When HgPb$_{3}$Te$_{4}$ (P4/mmm, no. 123) (6 GPa) is calculated with GGA-PBEsol (remark: doubtful: the average over energy may be far from the value at the Fermi level itself, and can even change the other way), the density of electronic states g(E) within roughly 0.2 eV on either side of the Fermi level is 0.296 states/eV per atom.
When MnMoTaV (P4$_{2}$/mmc, no. 131) is calculated with r²SCAN (remark: doubtful: a missing or small moment may come from starting with too little spin, or none), the density of electronic states g(E) within roughly 0.2 eV on either side of the Fermi level is 0.684 states/eV per atom.
We ran r²SCAN on HfPdRuGa (F-43m) (on the lattice of HfPdNiGa) and found that its calculated energy gap is 0.00 eV.
When WScO$_{4}$ (Cmmm, no. 65) is calculated with GGA-PBEsol, the atomic volume is 11.5 Å3/atom.
When Ta$_{6}$SiC$_{2}$ (P-6, no. 174) is calculated with MS-B86bl, the E$_{form}$ is -0.16 eV per atom.
When Magnéli phase V$_{9}$O$_{17}$ (-0.75% (001) biaxial strain) is calculated with r²SCAN (remark: doubtful: the cells may differ in a second way, such as a distortion that only some of them made, so their differences needn't come from the stated change), the density of electronic states g(E) within roughly 0.4 eV on either side of the Fermi level is 0.397 states/eV per atom, the maximum site-projected spin moment is 1.224 μ_B and the total energy per atom referenced to zero strain is 2.187 meV per atom.
When Ni$_{2}$RuTiGe$_{2}$ (P4mm, no. 99) is calculated with HSE12s, the calculated energy gap is 0.00 eV.
We ran LDA on NbTiO$_{4}$ (I-4m2, no. 119) (sheared by +2.25% between the [100] and [001] axes) and found that its net spin moment is 0.00 μB per atom.
We ran r²SCAN on YInCO (R-3m) and found that its E$_{form}$ is -1.38 eV per atom.
We ran GGA-PBEsol on V3Mo3Sb2 (R32) and found that its atomic volume is 15.3 Å3/atom.
We ran GGA-PBEsol on LiSeAsTe (Cm, no. 8) and found that its atomic volume is 22.6 Å3/atom.
We ran rVV10 on TiZrSe$_{4}$ (P2/m, no. 10) (-3% [010] uniaxial strain, lateral dimensions fixed) and found that its density of electronic states g(E) within roughly 0.2 eV on either side of the Fermi level is 0.227 states/eV per atom, its total energy per atom referenced to zero strain is 7.815 meV per atom and its uniaxial normal stress (compression negative) is -3.349 GPa.
When CaC4O4 (I41/amd) (+1.6% uniaxial strain along [100]) is calculated with LAK, the conduction-band effective mass is 2.07 m_0.
When PtSn$_{2}$VS$_{8}$ (P-3m1, no. 164) (AFM stacking of FM (0001) layers) is calculated with HSE, the net spin moment is 0.00 μB per atom.
When Co$_{3}$W (P-6m2, no. 187) is calculated with OFR2, the atomic volume is 12.0 Å3/atom. In the lab, Co3W (P63/mmc) shows a volume of 11.69 Å³/atom (diffraction).
When CuNiSrSi (P6$_{3}$mc, no. 186) (ε_[11-20] = +0.8%, uniaxial) is calculated with MACE-MPA-0 (machine-learned potential), the total energy per atom referenced to zero strain is 0.552 meV per atom and the uniaxial normal stress (compression negative) is 1.137 GPa.
We ran MACE-MPA-0 (machine-learned potential) on RhCoTi$_{4}$ (P4/mmm, no. 123) and found that its elastic modulus C$_{44}$ is 54.49 GPa, its VRH Poisson's ratio is 0.361, its polycrystalline P-wave velocity is 6.173 km/s, its polycrystalline transverse sound velocity is 2.875 km/s and its θ$_{D}$ from elastic constants is 391.9 K.
When Pb$_{2}$SrTe$_{2}$Se (Immm, no. 71) is calculated with PET-OMat-S (machine-learned potential), the bulk modulus B$_{0}$ is 39 GPa.
We ran M08-HX on In3Al2B3P8 (P222) (-1% biaxial strain in the (010) plane) and found that its calculated minimum direct band gap is 3.030 eV.
We ran LDA on Zr4NiCu (I422) (remark: doubtful: it includes the strain energy of another functional's geometry) and found that its E$_{form}$ is -0.23 eV per atom.
When Fe6AlSnC2 (P4/mmm) (P4/mmm order with 67% unlike pairs) is calculated with r²SCAN, the atomic volume is 11.3 Å3/atom.
When RhTeCl (C2/m) (+1.2% shear strain between [001] and [010]) is calculated with r²SCAN+D3(BJ) (remark: doubtful), the conduction-band effective mass is 0.47 m_0.
We ran r²SCAN on MnFe4Co2Pt (I4/mmm) (remark: without LO-TO splitting) and found that its maximum zone-center phonon frequency (no LO-TO splitting) is 313 cm⁻¹.
When Al$_{2}$MgSiO$_{6}$ (R3, no. 146) is calculated with SevenNet-l3i5 (machine-learned potential), the bulk modulus B$_{0}$ is 214 GPa.
When C$_{3}$H$_{5}$N$_{3}$O$_{4}$ (Cc, no. 9) (3 GPa) is calculated with DD-r²SCANH, the calculated energy gap is 6.63 eV.
When C$_{5}$H$_{4}$Br$_{2}$OS$_{2}$ (C2/c, no. 15) (3 GPa) is calculated with vdW-DF-cx, the conduction-band effective mass is 0.94 m_0.
When CdFe$_{2}$Mn (P4/mmm, no. 123) is calculated with PET-OMat-S (machine-learned potential) (remark: without LO-TO splitting), the maximum zone-center phonon frequency (no LO-TO splitting) is 253 cm⁻¹.
We ran r²SCAN+rVV10 on Hg$_{4}$CdSeTe$_{4}$ (Imm2, no. 44) and found that its atomic volume is 33.4 Å3/atom.
When LuAgCuAl (F-43m) is calculated with PET-OMat-S (machine-learned potential), the atomic volume is 17.6 Å3/atom.
We ran r²SCAN on OsMoTa$_{2}$ (Fm-3m, no. 225) (lattice fixed to that of Ta$_{2}$MoFe) and found that its density of electronic states g(E) within roughly 0.2 eV on either side of the Fermi level is 0.242 states/eV per atom, its avg. Fermi velocity v$_{F}$ is 5.356 10⁵ m/s, its polycrystalline shear modulus in the Voigt-Reuss-Hill approximation is 171.5 GPa, its Hill Young's modulus E$_{H}$ is 442.7 GPa, its elastic modulus C$_{11}$ is 638.5 GPa and its elastic modulus C$_{44}$ is 147.7 GPa.
We ran MACE-MPA-0 (machine-learned potential) on CrCa$_{3}$O$_{6}$ (R3, no. 146) and found that its lowest ω$_{opt}$(Γ) (< 0 if imaginary) is 134.6 cm⁻¹.
We ran SevenNet-0+D3(BJ) (machine-learned potential) on Mo$_{3}$WS$_{4}$Te$_{4}$ (P-6m2, no. 187) (sheared by +0.75% between the [11-20] and [1-100] axes) and found that its total energy per atom referenced to zero strain is 0.103 meV per atom and its shear component of the stress tensor is 0.212 GPa.